Calculated properties

With SCAN, we obtain for BaCa2PSb (P4mm) a volume of 38.3 Å³ per atom.
Calculations on LaMn2AlGaC (P4mm) with SCAN+rVV10 yield a volume of 15.9 Å³ per atom.
With MACE-MPA-0 (machine-learned potential), we obtain for HfPtPdCu (I-4m2) a volume of 15.7 Å³ per atom.
Calculations on AgTlTe (Pnma) (-0.8% (001) biaxial strain) with PBEsol yield a volume of 26.7 Å³ per atom. When unstrained AgTlTe (Pnma) is measured, the volume is 27.63 Å³/atom (diffraction).
With optB88-vdW+U, we obtain for CdZn3S3Se (P3m1) a volume of 21.7 Å³ per atom.
With r²SCAN-L, we obtain for MoRuCu (I4mm) a volume of 13.9 Å³ per atom.
With GAM, we obtain for MgCuZnCdSe4 (I-4) (pressurized to 2 GPa) a volume of 25.5 Å³ per atom.
Calculations on Al2BP3 (P3m1) (at 6 GPa) with PET-OMat-S (machine-learned potential) yield a volume of 16.8 Å³ per atom.
With PET-OMAD-S (machine-learned potential), we obtain for Cd3ZnSeTe3 (R3m) a volume of 31.1 Å³ per atom.
Calculations on MoCu3 (Pm-3m) with r2SCAN (remark: not the ground state) yield a volume of 13.0 Å³ per atom.
With PET-MAD-S 1.6 (machine-learned potential), we obtain for ordered Rb1.5K0.5Po (P-4m2) a volume of 53.2 Å³ per atom.
Calculations on Fr6H2BrCl3 (Cm) with PBEsol yield a volume of 40.9 Å³ per atom.
Calculations on Ta4V3 (P6/mmm) with PET-OMAD-S (machine-learned potential) yield a volume of 15.8 Å³ per atom.
Calculations on ordered Hg0.5Zn0.5S (Pna2_1) (-1% (001) biaxial strain) with Stillinger-Weber (force field) yield a volume of 22.1 Å³ per atom.
Calculations on ordered In0.25Al0.75Se (P6_3mc) with HSE06+D3(BJ) yield a volume of 24.8 Å³ per atom.
With PET-MAD-S 1.6+D3(BJ) (machine-learned potential), we obtain for ZnSc2SnN4 (I-4) a volume of 13.8 Å³ per atom.
With LDA, we obtain for ordered Cd0.75Hg0.25Se (I-42m) a volume of 27.7 Å³ per atom.
Calculations on ordered LaP0.5Sb0.5 (R-3m) with HISS yield a volume of 31.2 Å³ per atom.
Calculations on Cd3In2GaP3Se3 (Cm) (+1.6% (010) biaxial strain) with HSE06 yield a volume of 26.7 Å³ per atom.
With PBEsol, we obtain for Ca2CdO3 (Immm) a volume of 14.1 Å³ per atom.
With r2SCAN, we obtain for LuF3 (Pm-3m) (input structure in space group R-3c) a volume of 19.4 Å³ per atom.
Calculations on ordered Ba0.25Sr1.75Au (P3m1) with r2SCAN yield a volume of 43.3 Å³ per atom.
Calculations on NiCuP2 (P-3m1) with PBEsol yield a volume of 13.0 Å³ per atom.
With r²SCAN+D3(BJ), we obtain for Mg2CdHgS2Se2 (Pmm2) a volume of 25.4 Å³ per atom.